- Pd (Fm-3m): GGA-PBEsol average volume per atom 14.6 Å³ per atom [measured: volume 14.75 Å³/atom (diffraction)]